ScZr₄In [Cmmm, no. 65] by HSE -> enthalpy of formation -0.2 eV per atom
TaV₇ [I4/mmm, no. 139] by RPA@r2SCAN (remark: doubtful: it includes the strain energy of another functional's geometry) -> enthalpy of formation 0.0 eV per atom
MgZnSn [P6₃/mmc, no. 194] by PET-OMat-S (machine-learned potential) (remark: without LO-TO splitting) -> highest optical phonon frequency at Γ 266 1/cm
GaS (gallium(II) sulfide) [P6₃/mmc, no. 194], starting from the NiAs-type structure by GGA-PBEsol -> average band velocity magnitude at EF 7.490 10⁵ m/s
ZrTe₂ (zirconium ditelluride) [P3̄m1, no. 164] by PET-OMAD-S (machine-learned potential) -> softest optical mode frequency at q = 0 (negative if unstable) 102.2 1/cm
Nb2PtCo3 [R-3m], -1% uniaxial strain along [1-100] by MACE-MPA-0 (machine-learned potential) -> volume per atom 14 A^3/atom
PtB₂SiO₆ [R3̄, no. 148] by GGA-PBEsol -> volume per atom 9 A^3/atom
ZrNiGe [P4/nmm, no. 129], at p = 5 GPa by r²SCAN -> D(E) averaged from about 0.2 eV below to about 0.2 eV above EF 0.472 states/eV per atom
Al₃Mo₂Cu [P4/mmm, no. 123], +2% (001) biaxial strain, out-of-plane dimension fixed by r2SCAN+D3(BJ)-ATM -> D(E) averaged from about 0.2 eV below to about 0.2 eV above EF 0.518 states/eV per atom, strain energy Es 11.85 meV per atom, average in-plane stress (tensile positive) 6.121 GPa
γ-manganese sulfide [P6₃mc, no. 186], ↑↑↓↓ by HSE -> calculated bandgap 2.5 eV
Zr₂SnSe₆ [P3̄1m, no. 162] by optB88-vdW -> enthalpy of formation -1.0 eV per atom
BiNiO3 [R3c], +1% uniaxial strain along [0001] by r²SCAN -> avg. transverse strain εT -0.225 %
CoPd₃ [R3̄m, no. 166], at p = 10 GPa by PET-OMat-S (machine-learned potential) -> volume per atom 14 A^3/atom
TaV2 [Cmmm], +1.6% uniaxial strain along [100] by r²SCAN -> volume per atom 15 A^3/atom [measured: unstrained TaV2 (Fd-3m): volume 15.29 Å³/atom (diffraction)]
PbGe₂SeTe₂ [Cm, no. 8] by PET-OMat-S (machine-learned potential) -> volume per atom 30 A^3/atom
SiO₂ (silica) [C2/m, no. 12] by HSE -> enthalpy of formation -2.8 eV per atom [measured: SiO2 (crII): formation enthalpy -910.7 kJ/mol (298.15 K)]
La₂Zr₂O₇ (lanthanum zirconate) [P2₁, no. 4] by r²SCAN -> ρ_calc 5.995 g/cc, average nearest-neighbor distance 2.108 angstrom, lattice parameter a 8.066 angstrom, lattice constant b 5.748 angstrom, lattice constant c 13.82 angstrom, β (conventional cell) 98.43 deg [measured: La2Zr2O7 (Fd-3m): density 6.05 g/cm³]
Nb₂CSe₂ [R3̄m, no. 166] by r2SCAN+D3(BJ) -> ρ_calc 6.825 g/cc, average nearest-neighbor distance 2.391 angstrom, lattice parameter a 3.319 angstrom, lattice constant c 27.22 angstrom, Se-site bond length averaged over the 3 nearest neighbours 2.617 angstrom
Ag₉Au [P4/m, no. 83] by LDA (VWN) -> D(E) averaged from about 0.2 eV below to about 0.2 eV above EF 0.265 states/eV per atom
W₃MoN₄ [Fmm2, no. 42] by PET-OMAD-S (machine-learned potential) -> enthalpy of formation -0.4 eV per atom
C17Fe5PtO16 [P-1] by rVV10 -> G_VRH 4.68 GPa, E_VRH 12.41 GPa, νH 0.326
C17H10N5O8Se4 [P-1] by r2SCAN+D3(BJ) (remark: doubtful) -> conduction-band effective mass 5.25 m0
LiYbSe₂ [R3̄m, no. 166], lattice fixed to that of LiYbS₂ by HSEsol -> conduction-band effective mass 0.31 m0
Rb₂KNaCu₂As₂ [Pm, no. 6] by TASK -> calculated bandgap 1.7 eV
K₂Pt₄SeS₅ [Cm, no. 8] by GGA-PBEsol (remark: doubtful: two programs disagree under PBEsol) -> mh* (harmonic average over directions) 1.531 m0
K₂TlInSb₂ [Cm, no. 8] by HSE -> Tl-site bond length averaged over the 4 nearest neighbours 3.046 angstrom
C₄H₁₂Br₄CuN₂ [C2/c, no. 15], at p = 9 GPa by PBEsol+D3(BJ) -> calculated bandgap 0.2 eV
CsRb2AsO4 [I-42m] by vdW-DF-cx (remark: doubtful) -> mh* (harmonic average over directions) 3.485 m0
Nb6V [C2/m] by PET-OMat-S (machine-learned potential) -> softest optical mode frequency at q = 0 (negative if unstable) 86.63 1/cm
Au₂SiO₃ [P2₁/m, no. 11] by rev-vdW-DF2 -> enthalpy of formation -1.3 eV per atom
Be₂Cd₃SSe₄ [I4̄m2, no. 119] by GGA-PBEsol -> mh* (harmonic average over directions) 0.269 m0, G_VRH 22.68 GPa, E_VRH 60.79 GPa, elastic tensor component C11 95.46 GPa, elastic tensor component C12 34.54 GPa
MnAgCu₂ [R3̄m, no. 166], at p = 5 GPa by r²SCAN -> magnetic moment 0.0 μB/atom